crystal & symmetry & system & method & remark & result & experimental value \\
\hline
Ca$_7$GeTa$_{12}$O$_{38}$ & #146 & - & r²SCANh & - & bandgap calculated with spin–orbit coupling (SOC) 4.10 eV; density ρ 6.52 g cm⁻³; energy above the convex hull of competing phases 141 meV atom⁻¹ & - \\
YPd2Cu2Ag & Imm2 & - & r2SCAN meta-GGA & - & incompressibility 131 GPa & - \\
HfGe$_{16}$Si$_{15}$S$_{48}$ & #1 & - & r²SCAN+D4 & - & shear modulus of elasticity 12 GPa; Young modulus 30 GPa & - \\
Mn$_3$Co$_4$Ge & #139 & - & r2SCAN meta-GGA & - & cell volume per atom 11 A^3/atom & - \\
Ba$_2$IrO$_5$ & #62 & - & r²SCAN+rVV10 & - & heat of formation -2.1 eV/atom & - \\
Mn$_2$Co$_3$Al & #65 & - & r2SCAN meta-GGA & - & density ρ 7.62 g cm⁻³; energy above the convex hull of competing phases 36 meV atom⁻¹; crystal binding energy relative to isolated atoms 4.31 eV/atom; electronic density of states at the Fermi level N(E$_F$) 0.37 per eV per atom & - \\
Y2Bi2O7 & P21 & - & r2SCAN meta-GGA & - & incompressibility 108 GPa & - \\
Ca$_5$BC$_4$Cl$_3$ & #63 & - & r²SCAN+rVV10 & - & heat of formation -1.2 eV/atom & - \\
SrB$_2$O$_4$ & #60 & - & r2SCAN meta-GGA & - & cell volume per atom 12 A^3/atom & volume 12.26 Å³/atom (293 K, diffraction) \\
Ni$_3$Se$_8$ & #148 & - & r2SCAN meta-GGA & - & incompressibility 62 GPa & - \\
TaNb$_2$C$_2$(01$\bar{1}$8) surface & #166 & - & r2SCAN meta-GGA & - & surface energy 2.4 J m-2 & - \\
skutterudite RhSb$_3$(110) surface & - & - & r²SCAN+rVV10 & - & surface energy 1.2 J m-2 & - \\
B33 TiNi & Cmcm & (010) surface, no spin & r2SCAN meta-GGA & - & E$_{vac}$ − E$_F$ 4.0 eV & - \\
Hf$_5$Sn$_2$N$_3$ & #166 & neutral vacancy on the nitrogen sublattice (VN), in the nitrogen-rich limit & r2SCAN meta-GGA & - & formation energy E$_f$ 3.2 eV & - \\
Pd2Pt & P-3m1 & - & r2SCAN meta-GGA & - & shear modulus of elasticity 59 GPa; Young modulus 163 GPa & - \\
CaBe2Ge2-type LaNi$_2$As$_2$(112) surface & - & slab: large & r2SCAN meta-GGA & - & r2SCAN-calculated hydrogen adsorption energy ΔE_H -0.379 eV & - \\
Ba3Cr2O8 & R-3m & - & r2SCAN meta-GGA & the magnetic order is undecided & magnetic moment per atom 0.0 Bohr magnetons per atom & - \\
Tl$_2$Re$_3$Se$_6$ & #15 & arsenic at the selenium position (AsSe) & r²SCAN+rVV10, against HSE06's band edges & - & deepest defect level measured from the nearest band edge 0.60 eV; acceptor level above the VBM 0.60 eV; classical carrier capture barrier ΔE$_b$ 0.83 eV; acceptor-related photoluminescence band maximum ħω_max 0.76 eV & - \\
InHf$_3$N$_2$ & #194 & dilute Si solute & DFT (PBEsol) & - & solution energy of Si on the N site 1.28 eV; heat of solution of silicon on the nitrogen sublattice at the solubility limit 2.85 eV; misfit volume of substitutional silicon on the nitrogen sublattice 15.9 Å3 & - \\
FeNi7 & Fm-3m & (111) surface & r2SCAN meta-GGA & - & r2SCAN-calculated fluorine adsorption energy ΔE_F -0.748 eV & - \\
Sc$_3$B$_4$ & #71 & - & r²SCAN+rVV10 & - & surface energy for the energetically favored orientation and termination 1.12 J m-2; work function ϕ of the energetically favoured termination of the easiest-to-form crystal face 2.87 eV & - \\
MoAs & P-6m2 & - & r2SCAN meta-GGA & - & shear modulus of elasticity 118 GPa; Young modulus 295 GPa & - \\
ZnBeO$_2$(110) surface & #122 & - & r²SCAN+rVV10 & - & surface energy 1.5 J m-2 & - \\
Hf$_2$TiN & #166 & - & r2SCAN meta-GGA & - & shear modulus of elasticity 84 GPa; Young modulus 211 GPa & - \\